Simulation summary

Crystal	Symmetry	Method	Result	lab value
strontium gallate (SrGa2O4)	P21/c	PBE0	calculated band gap 5.65 eV	SrGa2O4 (phase not stated): optical gap 4.7 eV (optical absorption)
calcium metastannate (CaSnO3)	Pnma	optB88-vdW	calculated band gap 2.47 eV	band gap 4.4 eV (powder, diffuse reflectance)
spinel cadmium selenochromite	Fd-3m	revPBE	isotropic shear modulus 24.8 GPa; isotropic Young's modulus 65.4 GPa; isotropic Poisson's ratio 0.320; elastic constant C11 83.1 GPa; elastic constant C12 49.5 GPa; elastic constant C13 49.5 GPa	-
C15 Laves phase CeIr2	-	r²SCAN0	volume 18.4 Å³/atom	-